Computed values

RuPt3 (P4/nmm), at 10 GPa; revTPSS; mean density of states in a window of roughly ±0.2 eV centred on E<sub>F</sub> 1.240 states/eV per atom
LaFeO3 (Imma), -0.8% biaxial strain in the (001) plane; r2SCAN meta-GGA; mean density of states in a window of roughly ±0.2 eV centred on E<sub>F</sub> 0.198 states/eV per atom; spin polarisation of the electronic states near the Fermi level -18.55 %; largest on-site spin moment 4.010 μ_B; strain energy E<sub>s</sub> 1.463 meV/atom; mean biaxial stress (tension positive) -2.238 GPa; vs expt.: LaFeO3 (Pnma): ordered moment 4.4 μB (for Fe, at 110 K, by neutron diffraction, on a polycrystal)
Co<sub>5</sub>Cr<sub>2</sub>Mn (Cmmm); r2SCAN meta-GGA; mean density of states in a window of roughly ±0.2 eV centred on E<sub>F</sub> 0.965 states/eV per atom; isotropic shear modulus μ (Hill approximation) 175.7 GPa; VRH-averaged elastic modulus E 439.6 GPa; Poisson's ratio (Voigt–Reuss–Hill average) 0.251; longitudinal acoustic velocity (polycrystalline average) 7.587 km/s; transverse elastic wave velocity in the polycrystal 4.376 km/s
PuNi5 (P6/mmm), +1% biaxial strain in the (0001) plane; DFT-LDA; mean density of states in a window of roughly ±0.2 eV centred on E<sub>F</sub> 2.402 states/eV per atom; spin polarisation of the electronic states near the Fermi level 79.44 %; largest on-site spin moment 4.368 μ_B; strain energy E<sub>s</sub> 2.717 meV/atom; mean biaxial stress (tension positive) 3.333 GPa
Al<sub>2</sub>CuNi<sub>3</sub> (P3m1), -1.2% (11-20) biaxial strain; r2SCAN meta-GGA; mean density of states in a window of roughly ±0.2 eV centred on E<sub>F</sub> 0.650 states/eV per atom; strain energy E<sub>s</sub> 3.217 meV/atom; mean biaxial stress (tension positive) -3.722 GPa
NaCl-type HgO, at p = 4 GPa; HSE12s; mean density of states in a window of roughly ±0.2 eV centred on E<sub>F</sub> 0.211 states/eV per atom; Fermi-surface average of v<sub>F</sub> 3.554 10⁵ m/s
InScTe<sub>2</sub> (P-3m1); HSE06 hybrid DFT; mean density of states in a window of roughly ±0.2 eV centred on E<sub>F</sub> 0.080 states/eV per atom
bcc Fe (Im-3m), (110)-plane biaxial strain: +3%, cell clamped out of plane; r2SCAN meta-GGA; mean density of states in a window of roughly ±0.2 eV centred on E<sub>F</sub> 0.691 states/eV per atom; Fermi-surface average of v<sub>F</sub> 4.954 10⁵ m/s; spin polarisation of the electronic states near the Fermi level -66.67 %; largest on-site spin moment 2.878 μ_B; vs expt.: unstrained Fe (Im-3m): ordered moment 2.2 μB (for Fe, polarized neutron diffraction)